Pb3Sn2Se2Te3 (R3m)
functional: PBEsol
energy of formation: -0.4 eV per atom

RhCu₂In (P4/mmm, No. 123), +2.4% uniaxial strain along [001], other dimensions held
functional: TM
density of states within about 0.2 eV of the Fermi level: 0.244 states/eV per atom
mean Fermi velocity: 6.709 10⁵ m/s
energy relative to the unstrained cell: 4.183 meV/atom
uniaxial stress, positive in tension: 5.076 GPa

AgNaSn₂F₆ (R3, No. 146)
functional: HSE06
remark: without LO-TO splitting
top optical phonon: 462 cm⁻¹

Zr₃In₂Al (P4/mmm, No. 123)
functional: r2SCAN+SOC
volume: 21 Å³ per atom

Fr₂LuAgBr₆ (Fm-3m, No. 225), +1.5% uniaxial strain along [110], other dimensions held
functional: r2SCAN+D3(BJ)-ATM
static permittivity: 9

Cu₄MnSe₄ (I-42m, No. 121)
functional: PET-OMat-S (machine-learned potential)
volume: 20 Å³ per atom

Sr₂AlO₃H (I4mm, No. 107)
functional: r2SCAN
volume: 13 Å³ per atom

RuGe (Pm-3m, No. 221)
functional: LDA
volume: 13 Å³ per atom

Nb2MoCo (P4/mmm), +3.6% uniaxial strain along [001], other dimensions held
functional: r2SCAN
net moment: 0.3 μB per atom

CsKF₂ (R-3m, No. 166)
functional: PET-MAD-S 1.6 (machine-learned potential)
volume: 23 Å³ per atom

Cs2La2SSe3 (P3m1)
functional: PBEsol
hole mass (harmonic mean over directions): 0.868 m_e
shear modulus (Hill average): 19.05 GPa
Young's modulus (Hill average): 48.49 GPa
elastic constant C11: 61.74 GPa
elastic constant C12: 24.03 GPa

Be2Zn3CdSe2Te4 (C2), -2% uniaxial strain along [100]
functional: PET-OMat-S (machine-learned potential)
lowest optical phonon at the zone centre (negative if imaginary): 45.12 cm⁻¹

NiO (R-3m), -1.5% uniaxial strain along [11-20]
functional: r2SCAN
volume: 9 Å³ per atom
experiment: unstrained NiO (Fm-3m): volume = 9.11 Å³/atom (diffraction)

Y₂ZrC₃ (I4/mmm, No. 139)
functional: r2SCAN
density of states within about 0.2 eV of the Fermi level: 0.603 states/eV per atom

Ni3Sb (Pm-3m)
functional: r2SCAN
density of states within about 0.2 eV of the Fermi level: 0.864 states/eV per atom
mean Fermi velocity: 2.832 10⁵ m/s

CuAlSe₂ (P4₂/m, No. 84), +1.5% biaxial strain in the (001) plane
functional: r2SCAN
energy relative to the unstrained cell: 0.897 meV/atom
mean in-plane stress, positive in tension: 0.338 GPa

BiBr₃ (C2/m, No. 12), +1% biaxial strain in the (001) plane
functional: r2SCAN+rVV10
lattice constant a: 7.203 Å
lattice constant b: 12.47 Å
lattice constant c: 6.798 Å
density: 5.207 g/cm³
mean distance to the nearest neighbour: 2.877 Å
shortest distance from Bi to its first shell of neighbours: 2.875 Å
experiment: unstrained BiBr3 (P21/c): density = 5.6 g/cm³ (printed as specific gravity)

Pt₃Si₂ (Cmcm, No. 63)
functional: r2SCAN
density: 14.21 g/cm³
mean distance to the nearest neighbour: 2.486 Å
lattice constant a: 3.267 Å
lattice constant b: 12.13 Å
lattice constant c: 7.566 Å
mean distance from Si to its 7 nearest neighbours: 2.527 Å

CuCdGaS3 (Cm), -1.5% biaxial strain in the (001) plane
functional: HSE06
volume: 21 Å³ per atom

BaCaPt₂N₂ (P-4m2, No. 115)
functional: PBEsol
remark: doubtful
resistivity from phonons at 300 K (in the basal plane): 3.927 μΩ cm
resistivity from phonons at 300 K (along c): 197.3 μΩ cm
electron-phonon coupling constant λ: 0.113
electrons' mean free path at 300 K: 29.22 nm

BaRhO₆I (P312, No. 149)
functional: SCAN+rVV10
mean electron mass: 1.01 electron masses

MgHfAuZn (F-43m, No. 216)
functional: HSE06
volume: 18 Å³ per atom

Ir₂Ni₄In₂BC (I4/mmm, No. 139)
functional: PBEsol
density of states within about 0.4 eV of the Fermi level: 0.515 states/eV per atom
shear modulus (Hill average): 47.76 GPa
Young's modulus (Hill average): 133.6 GPa
highest zone-centre vibration of the computed cell: 859.7 cm⁻¹
energy of mixing from IrNi2InB and IrNi2InC in the P4/mmm structure: -0.687 meV/atom
Poisson's ratio (Hill average): 0.398

SrAgO₂ (C2/m, No. 12), -1.2% uniaxial strain along [001]
functional: r2SCAN+D3(BJ)
volume: 15 Å³ per atom

NaAgN2O6 (R-3)
functional: PBEsol
transverse speed of sound in a polycrystal: 1.854 km/s
elastic Debye temperature: 267.6 K

CuInBi (P63mc)
functional: AM05
density of states within about 0.2 eV of the Fermi level: 0.456 states/eV per atom

HgBe₃S₃Se (R3m, No. 160), -2% uniaxial strain along [11-20]
functional: DD-r2SCANH
calculated smallest direct gap: 2.471 eV

CrAuTe₄ (P2/m, No. 10)
functional: PBEsol
remark: not the ground state
lowest optical phonon at the zone centre (negative if imaginary): 53.55 cm⁻¹

Ag₂CdGeTe₂Se₂ (C2, No. 5), -1.5% biaxial strain in the (100) plane
functional: PET-OMAD-S (machine-learned potential)
remark: without LO-TO splitting
top optical phonon: 252 cm⁻¹

15R-ZnS, -4.5% uniaxial strain along [1-100]
functional: HSE06
calculated band gap: 3.3 eV
experiment: unstrained ZnS (phase not stated): band gap = 3.6 eV (300 K)

InTe (R-3m), -0.8% biaxial strain in the (0001) plane
functional: r2SCAN+D3(BJ)
lattice constant a: 4.290 Å
lattice constant c: 26.90 Å
density: 5.634 g/cm³
mean distance to the nearest neighbour: 2.809 Å
shortest distance from Te to its first shell of neighbours: 2.842 Å
longest distance from Te to its first shell of neighbours: 2.842 Å
experiment: unstrained InTe (tetragonal, I4/mcm): density = 6.29 g/cm³

TiV₅Al₂C₄ (P3m1, No. 156)
functional: optB88-vdW
density of states within about 0.4 eV of the Fermi level: 0.472 states/eV per atom